trigonal Ti₃Pt₂NiSi₃ (P3m1, no. 156) by r2SCAN+rVV10 -> atomic volume 16 Å³/atom
hexagonal ScAgSn (P6₃mc, no. 186), (101̄0)-oriented surface, film thickness 7.9 Å by GGA-PBEsol -> electronic DOS in a window of about ±0.2 eV centered on the Fermi energy 0.749 states/eV per atom
orthorhombic Ca₄NAsTe (Cmcm, no. 63), As-site P (P_As), 1 of 4 replaced by DFT-LDA (remark: doubtful: it includes the strain energy of another functional's geometry) -> energy of substitution 0.3 eV
tetragonal CsFe₂Sb₂ (I4/mmm, no. 139) by GGA-PBEsol (remark: doubtful: the cells may differ in a second way, such as a distortion that only some of them made, so their differences needn't come from the stated change) -> atomic volume 24 Å³/atom; vs experiment: volume = 24.62 Å³/atom (diffraction)
tetragonal PtAuAgZn (P4mm, no. 99), (1 1 0)-oriented surface, film thickness 4.1 Å by optB88-vdW -> work function 4.9 eV
HfPd3 (R-3m), (0001) surface, 11.5 Å film by r²SCAN -> average nearest-neighbour interatomic distance 2.726 Å, slab thickness d between the centres of the outermost atoms 9.220 Å, minimum atomic pair distance r_min 2.701 Å
Zn2SnSe2S2 (P2) by PET-MAD-S 1.6 (machine-learned potential) -> atomic volume 24 Å³/atom
trigonal Mo₃VS₅Se₃ (P3m1, no. 156), neutral interstitial Se (Seᵢ), pure-element reservoirs, 36-atom supercell by r2SCAN+D3(BJ) -> energy of formation 1.9 eV
monoclinic MgZn₂P₂ (C2/m, no. 12) by GGA-PBEsol -> hole effective mass (harmonic mean over directions) 0.282 m_e
tetragonal americium oxychloride (AmOCl) (P4/nmm, no. 129), neutral Cu interstitial defect (Cuᵢ), cell size N_atoms = 24 by HISS -> net magnetic moment of the simulation cell (spin only) 49 Bohr magnetons, largest local spin magnetic moment μ_spin 5.447 Bohr magnetons
monoclinic Sn₅CdSe₆ (C2/m, no. 12) by GGA-PBEsol -> formation energy -0.4 eV/atom
IrGe (Pnma), (110) surface, 7.5 Å film by GGA-PBEsol -> average nearest-neighbour interatomic distance 2.407 Å, slab thickness d between the centres of the outermost atoms 6.675 Å, minimum atomic pair distance r_min 2.360 Å